Computed values

At the GGA-PBE level, the (010) surface plane of BaTh2IrPt2 [Cmcm] shows a workfunction of 1.81 eV.
At the RPBE adsorption energies and vibrations in a desorption rate by detailed balance level, Pd(111) (ε = −1.7%, T = 180 °C) shows a T_desorption of 481 K.
According to our DFT code (PBE), TaC/AlN (12 ML)/GaN at a strain of −2.4% with In in channel plane 3 (remark: planes in order from the GaN) has a 2DEG sheet density of 21.8 10¹²/cm², a mean energy barrier height of 2.13 eV, a minimum nitride-plane buckling Δz_min of 0.61 angstrom, a depth of the 2DEG of 5.96 angstrom and a subband spacing of 1.17 eV.
According to Quantum ESPRESSO (PBE, equivalent core), H2N–Si–CH2–Si(O)(O)–Br dimers at +1.5% strain has an oxygen 1s binding-energy shift ΔEB of -0.07 eV and a right-atom Si 2p core level shift of 2.66 eV.
At the HSE06+D3 level, magnesium gallium selenide [P-3m1] shows a formation enthalpy of -0.92 eV atom⁻¹.
At the r²SCAN level, MgZnO2 [I4_1/amd] shows a calculated energy band gap of 2.63 eV. In experiments on MgZnO2 (alloy, P63mc), the band gap is 4.5 eV (film).
At the r2SCAN+rVV10 level, LiNiGa2 [Fm-3m] shows a calculated energy band gap of 0.00 eV.
At the GGA-PBE level, YZrRe4 [P-3m1] shows a net magnetic moment μ of 0.00 μB/atom.
At the DFT code (r2SCAN) level, As-doped (10^17.5 cm⁻³) CdTe alloyed with 25% MgTe and grown at 500 °C with an anion share of 0.4 (remark: in holes, at the solubility limit) shows a log10 doping limit (cm⁻³) of 17.48.
At the r²SCAN level, Pb2BiTe4 [R-3m] shows a net magnetic moment μ of 0.00 μB/atom.
At the r²SCAN level, Rb2NiF4 [I4/mmm] shows a max. atomic moment of 1.69 μ_B, a magnetisation μ0M of 0.00 T and an energy of the lowest non-ferromagnetic order relative to the ferromagnetic state of -70 meV per magnetic atom.
At the r²SCAN level, CIPS (CIPS) shows a ρ_calc of 3.46 g/cm3 and an E_coh of 3.49 eV atom⁻¹.
At the r²SCAN level, CaPtSi3 [I4mm] shows a net magnetic moment μ of 0.00 μB/atom.
According to r²SCAN, Tb2Al3C3H2 [P6_3/mmc] has a formation enthalpy of -0.51 eV atom⁻¹.
According to HSE, BeNiF6 [P-1] has a calculated lowest direct bandgap of 2.45 eV.
According to GGA-PBE, H–Si–NH–Si(O)(O)–F dimers at −1% strain has a ΔE(strain + steric) of 0.35 eV per dimer and an ionisation energy of 4.79 eV.
According to r²SCAN, YZrSi2 [Pmn21] has a net magnetic moment μ of 0.00 μB/atom.
At the VASP (PBEsol) level, Si with 3×10¹³ cm⁻³ Sb at +0.15% strain (remark: the next with an even envelope) shows a spacing to the next energy level of 2.92 meV.
At the DFT code (PBEsol) level, SiC: 4H-SiC with 2 N added and 3 C removed, in charge state +2, structure 46e29c shows a ΔE vs. initial structure of -0.33 eV.
According to r2SCAN+rVV10, K3PtAs [Cmcm] has a volume of 31.9 Å^3/atom.
According to vdW-DF-cx, Li2PdCl6 [R-3] has a net magnetic moment μ of 0.00 μB/atom.
At the r2SCAN+rVV10 level, Sc2Pt2Hg [P4mm] shows a volume of 18.6 Å^3/atom.
According to r2SCAN+rVV10, BiCuSe2 [P63mc] has a net magnetic moment μ of 0.00 μB/atom.
According to r2SCAN+rVV10, the (101) surface plane of BaZnBiSb [I4/mmm] has a γ_surf of 0.61 J/m2.
According to VASP (RPBE), Os(0001) with a lattice strain of +1.5% (75 °C, 100 Pa) (remark: counted from water less hydrogen) has a ΔE_O of -0.03 eV.
According to r²SCAN, InHf2SbO8 [Pc] has a calculated energy band gap of 3.46 eV.
According to r2SCAN+rVV10, InGa3Se4 [P3m1] has a ρ_calc of 5.18 g/cm3, an energy relative to the most stable decomposition products of 19 meV atom⁻¹ and an E_coh of 3.47 eV atom⁻¹.
According to r2SCAN+rVV10, the (110) surface of half-Heusler LuNiSb [F-43m] (no spin) has a workfunction of 3.78 eV.
According to r²SCAN, D022-MgAl3 [I4/mmm] has a net magnetic moment μ of 0.00 μB/atom.
At the r2SCAN+rVV10 level, the (12-32) surface plane of ZnAl2Se3S [R-3m] shows a semilocal ionization energy of 6.26 eV and a semilocal electron affinity χ = E_vac − EC of 4.18 eV.
According to r²SCAN, potassium hexafluorozirconate [Pmn2_1] has a formation enthalpy of -3.67 eV atom⁻¹.
At the r2SCAN+rVV10 level, the (101) surface plane of YRhZn [Pnma] shows a workfunction of 4.02 eV.